TeS7Cl2 (Pnma): theory against experiment

Volume. Calculations give 26.31 Å³/atom with r²SCAN+rVV10. In the lab it is 26.49 Å³/atom (diffraction).